Compound, Space group, Case, Theory, Remark, Result, experimental value
GaNaSe2, No. 140, -, DFT-PBE, -, directionally averaged hole effective mass (harmonic mean) 0.638 m0, -
PbCdAsCl, No. 156, at 4.5 gigapascals, vdW-DF-cx, -, V/N 23.9 A^3/atom, -
MnPS3, No. 12, biaxially strained by -0.5% in the (001) plane, rev-vdW-DF2, -, V/N 19.8 A^3/atom, -
β-quartz SiO2, -, -, PBE+D3(BJ), -, energy relative to the P3121 phase 33.20 meV/atom, -
Pt2Si, No. 58, -, PET-OMat-S (machine-learned potential), -, V/N 15.6 A^3/atom, Pt2Si (I4/mmm): volume 15.49 Å³/atom (diffraction)
L12-ordered PdFe3, -, -, DFT-PBEsol, -, crystallographic density D_x 9.211 g/cm³; mean nearest-neighbour distance 2.594 Å; a-axis lattice constant 3.669 Å; average of the 12 shortest interatomic distances from the Pd site 2.594 Å, a = 3.818 Å (diffraction)
monoclinic WO3, No. 14, "ε_[001] = +0.8%, uniaxial", revTPSS, "doubtful: the cells may differ in a second way, such as a distortion that only some of them made, so their differences needn't come from the stated change", computed energy gap 1.12 eV, unstrained WO3 (P21/c): band gap 2.8 eV (approximate)
GeSnSSe, R3m, -, hybrid DFT (HSE06), -, computed smallest valence-to-conduction band gap at the same k-point 0.309 eV, -
B2NAs, No. 115, biaxially strained by -0.5% in the (110) plane, GFN1-xTB (tight binding), -, computed smallest valence-to-conduction band gap at the same k-point 2.242 eV, -
NiCo2Rh, No. 25, "ε_[010] = +2.4%, uniaxial", DFT-PBE, -, "density of states within about 0.2 eV of the Fermi energy 1.054 states/eV per atom; spin polarisation of the electronic states near the Fermi level -46.39 %; largest on-site spin moment 1.860 Bohr magnetons; total energy per atom referenced to zero strain 6.332 meV/atom; σ (uniaxial, tension positive) 7.253 GPa", -
Ga18NiNd4, No. 139, -, DFT-PBE, -, a-axis lattice constant 4.405 Å; lattice parameter c 46.96 Å, -
SnZnSeTe, No. 187, -, hybrid DFT (HSE06), -, computed energy gap 0.76 eV, -
ZrGeSi2O8, No. 12, biaxially strained by +0.8% in the (001) plane, PET-OMAD-S (machine-learned potential), -, V/N 9.5 A^3/atom, -
FeAgOSe, No. 160, -, DFT-PBE, -, V/N 15.2 A^3/atom, -
ZnCdSSe, No. 25, "ε_[001] = -0.8%, uniaxial", MS2, -, computed energy gap 1.23 eV, "Cd0.5Zn0.5S0.5Se0.5 (wurtzite, P63mc): band gap 2.43 eV (film, 300 K, optical transmission)"
Fe3Co3LiGe4, No. 160, -, DFT-PBE, -, V/N 12.6 A^3/atom, -